Compound & Symmetry & System & experiment & Method & Remark & Result \\
\hline
tetragonal Hf$_{3}$ScAg$_{4}$ & I4mm, tetragonal & - & - & r2SCAN & - & calculated bandgap 0.0 eV \\
tetragonal Mo$_{2}$Si & I4/mcm, tetragonal & - & - & PBEsol & - & DOS within ~0.4 eV of E$_{F}$ 0.732 states/eV per atom; frequency of the highest optical mode at Γ in the computed cell 482.7 1/cm \\
cubic ScPtCuZn & F$\bar{4}$3m, cubic & - & - & HSE06 & - & calculated bandgap 0.0 eV \\
trigonal SrTbZn$_{2}$Ga$_{2}$ & P$\bar{3}$m1, trigonal & - & - & HSE06 & - & average volume per atom 23 Å³ per atom \\
BiSb3Se4Te2 & Pm & - & - & PET-OMat-S+D3(BJ) (machine-learned potential) & - & E$_{f}$ -0.2 eV atom⁻¹ \\
monoclinic SnHf$_{2}$SiO$_{8}$ & C2/m, monoclinic & constrained to the SnGe$_{2}$SiO$_{8}$ lattice & - & MS-PBEl & - & calculated minimum vertical band gap 3.306 eV \\
tetragonal La$_{2}$Cu & I4/mcm, tetragonal & - & - & LDA & doubtful: it relaxed to a cell whose proportions differ from the given one's by over 8% & calculated bandgap 0.0 eV \\
trigonal Cd$_{3}$Zn$_{3}$S$_{2}$Se$_{4}$ & P3m1, trigonal & - & - & HSE06 & - & unit-cell edge length a 4.113 Å; c-axis length 20.38 Å; D$_{calc}$ 5.081 g/cm^3; average nearest-neighbour interatomic distance 2.481 Å; min. Cd–1NN distance 2.533 Å; maximum first-shell Cd–neighbour separation r$_{max}$ 2.656 Å \\
tetragonal Ca$_{2}$AsCl & P4/mmm, tetragonal & - & - & PET-MAD-S 1.6 (machine-learned potential) & - & E$_{f}$ -1.9 eV atom⁻¹ \\
rhombohedral MoV$_{2}$S$_{6}$ & R$\bar{3}$, rhombohedral & constrained to the MoSn$_{2}$S$_{6}$ lattice & - & r2SCAN-L & - & calculated bandgap 0.0 eV \\
tetragonal NbCu$_{2}$Al$_{3}$ & P4/mmm, tetragonal & - & - & PBEsol & - & average volume per atom 14 Å³ per atom \\
trigonal ZnO & P3m1, trigonal & - & ZnO (P63mc): band gap = 3.2 eV (300 K) & r2SCAN+D3(BJ)-ATM & - & calculated minimum vertical band gap 1.205 eV \\
rhombohedral Ga$_{2}$Al$_{2}$P$_{3}$Sb & R3m, rhombohedral & - & - & GFN1-xTB (tight binding) & - & bulk modulus B$_{0}$ 69 GPa \\
monoclinic MgGa$_{2}$Se$_{2}$Te$_{2}$ & C2, monoclinic & +2% isotropic strain within the (100) plane & - & r2SCAN & - & unit-cell edge length a 8.350 Å; lattice parameter b 11.45 Å; c-axis length 6.061 Å; D$_{calc}$ 4.609 g/cm^3; average nearest-neighbour interatomic distance 2.523 Å; min. Mg–1NN distance 2.613 Å \\
InAlBAs₃ & Cm & - & - & r2SCAN0 & - & calculated minimum vertical band gap 2.004 eV \\
trigonal RbInMo$_{2}$O$_{8}$ & P$\bar{3}$m1, trigonal & - & - & DD-RSH-CAM & - & calculated minimum vertical band gap 8.307 eV \\
rhombohedral CaZrO$_{3}$ & R$\bar{3}$, rhombohedral & - & CaZrO3 (Pnma): formation enthalpy = -1776 kJ/mol (powder, 298.15 K, hydrofluoric acid solution calorimetry) & r2SCAN & - & E$_{f}$ -3.6 eV atom⁻¹ \\
TlLiCd3O4 & Cm & - & - & r2SCAN & - & unit-cell edge length a 11.99 Å; lattice parameter b 3.641 Å; c-axis length 8.602 Å; D$_{calc}$ 7.439 g/cm^3; average nearest-neighbour interatomic distance 2.139 Å; β (conventional cell) 133.3 degrees \\
tetragonal Cs$_{2}$SeI$_{4}$ & I4/mmm, tetragonal & -2.4% isotropic strain within the (001) plane & - & r2SCAN+D3(BJ) & - & elastic strain energy 3.058 meV/atom; avg. in-plane stress (+ = tension) -0.429 GPa \\
rhombohedral RbIrSe$_{2}$ & R3m, rhombohedral & - & - & PET-OMat-S (machine-learned potential) & - & elastic tensor component C$_{44}$ 22.61 GPa; VRH Poisson's ratio 0.266; longitudinal wave speed c$_{L}$ in a polycrystal 3.579 km s⁻¹; isotropic aggregate V$_{S}$ 2.022 km s⁻¹; Debye temperature from elastic constants 229.3 K \\
MgTe & Fm-3m & - & MgTe (wurtzite, P63mc): density = 3.85 g/cm³ & r2SCAN & - & unit-cell edge length a 5.944 Å; D$_{calc}$ 4.803 g/cm^3; average nearest-neighbour interatomic distance 2.972 Å; mean Te–neighbor distance (6 nearest neighbors) 2.972 Å \\
trigonal GaAl$_{2}$Sb$_{3}$ & P3m1, trigonal & at 4 gigapascals & - & PBEsol & without LO-TO splitting & top zone-centre optical mode 347 1/cm \\
BeNa2I3Br & Cm & - & - & r2SCAN & without LO-TO splitting & top zone-centre optical mode 473 1/cm \\
monoclinic MgPtZn & Pm, monoclinic & - & - & vdW-DF2 & - & DOS within ~0.2 eV of E$_{F}$ 0.324 states/eV per atom \\